Computed values

DFT-r2SCAN gives cubic MnNiP (F-43m, no. 216) a largest atomic moment of 3.62 μB, a magnetisation of 1.16 T, a size of the spin polarisation at Fermi level of 100 % and a lead of parallel spins over the best other order of 140 meV per magnetic atom.
DFT-r2SCAN gives tetragonal ThFeSi (P4/nmm, no. 129) a volume of 19.2 Å³/atom.
r2SCAN+U predicts that orthorhombic Mn2V3O5 (Immm, no. 71) has a largest atomic moment of 4.20 μB and a magnetisation of 0.78 T.
DFT-r2SCAN gives rhombohedral CdCrF6 (R-3, no. 148) a formation energy of -2.66 eV/atom.
DFT-r2SCAN gives Fe3Ni3Ge2 (R3m) (remark: the magnetic order is undecided) a largest atomic moment of 3.03 μB, a magnetisation of 0.00 T, a size of the spin polarisation at Fermi level of 0.0 % and a lead of parallel spins over the best other order of -2 meV per magnetic atom.
Measurements on YNi5 (P6/mmm) find a volume of 13.65 Å³/atom (diffraction). DFT-r2SCAN predicts that hexagonal YNi5 (P6/mmm, no. 191) has a volume of 13.2 Å³/atom.
When ZnTe (F-43m) is measured, the cohesive energy is 2.4 eV per atom. When ZnTe (zincblende, F-43m) is measured, the density is 5.636 g/cm³. r2SCAN+rVV10 gives trigonal zinc telluride (ZnTe) (P-3m1, no. 164) a density of 5.67 g/cm³ and a cohesive energy of 2.52 eV/atom.
DFT-PBE predicts that tetragonal CsRbSe (P4/nmm, no. 129) has a volume of 47.8 Å³/atom.
DFT-r2SCAN predicts that orthorhombic RaBaFe2O5 (Immm, no. 71) has a density of 6.91 g/cm³, an energy above competing phases of 79 meV/atom and a cohesive energy of 5.21 eV/atom.
r2SCAN+rVV10 gives rhombohedral SnBiAsTe (R-3m, no. 166) a calculated band gap of 0.00 eV.
DFT-HSE06 predicts that rhombohedral potassium metaborate (KBO2) (R32, no. 155) has a magnetic moment of 0.00 μB/atom.
DFT-PBE gives Hf2OF6 (I4/mmm) a formation energy of -3.59 eV/atom.
PBEsol+DMFT at 600 K with a fixed double counting predicts that hexagonal V2CrP3 (P6322, no. 182) (double counting: fixed, kelvin: 600) has a magnetic ions' share of the states at the poorer edge of the gap by DMFT, taken as 0 if there is no gap or a wide band sets it of 0.0 %.
r2SCAN+U gives CrVMoO6 (Cmmm) a volume of 10.3 Å³/atom.
DFT-r2SCAN gives monoclinic Ni3Fe3Se5S3 (Cm, no. 8) a volume of 18.1 Å³/atom.
r2SCAN+U predicts that monoclinic NaNi2TeO6 (C2, no. 5) has a volume of 12.9 Å³/atom.
DFT-r2SCAN gives tetragonal Eu2VO4 (I4/mmm, no. 139) a magnetic moment of 2.14 μB/atom.
When NaTe (phase not stated) is measured, the formation enthalpy is -41.4 kcal/mol (298 K). DFT-PBE gives NaTe (Im-3m) a formation energy of -0.51 eV/atom.
DFT-HSE06 gives tetragonal BaMg3Te4 (I-42m, no. 121) a calculated least direct gap of 1.95 eV.
DFT-r2SCAN gives RbLi3BeO3 (Aem2) a magnetic moment of 0.00 μB/atom.
DFT-r2SCAN gives YPt2Sn (P63/mmc) a volume of 20.2 Å³/atom.
DFT-r2SCAN predicts that AlB2-type niobium diboride (NM calculation) has a bulk modulus of 297 GPa.
r2SCAN+rVV10 gives trigonal Ga4B9N9S4 (P3m1, no. 156) a formation energy of -1.20 eV/atom.
DFT-r2SCAN gives tetragonal KCoFeSe2 (I-4m2, no. 119) (remark: the magnetic order is undecided) a magnetic moment of 0.00 μB/atom.
DFT-HSE06 predicts that orthorhombic RaZrS3 (Cmc21, no. 36) has a calculated least direct gap of 0.77 eV.
r2SCANh gives hexagonal RaAlSiH (P63mc, no. 186) a magnetic moment of 0.00 μB/atom.
DFT-r2SCAN gives orthorhombic RbSiON (Iba2, no. 45) a formation energy of -1.80 eV/atom.
DFT-r2SCAN gives monoclinic Mg3OsH6 (Cm, no. 8) a density of 4.45 g/cm³, an energy above competing phases of 68 meV/atom and a cohesive energy of 3.02 eV/atom.
DFT-r2SCAN gives CsLiFe2O4 (Pma2) a largest atomic moment of 3.49 μB, a magnetisation of 0.00 T and a lead of parallel spins over the best other order of -430 meV per magnetic atom.
r2SCAN+rVV10 predicts that Pd7Ag2Hg3Te4 (P2/m) has a formation energy of -0.25 eV/atom.
DFT-r2SCAN gives hexagonal Ni3InH (P63/mmc, no. 194) a formation energy of -0.11 eV/atom.
DFT-r2SCAN gives CsNa2AuTe2 (I4/mmm) a magnetic moment of 0.00 μB/atom.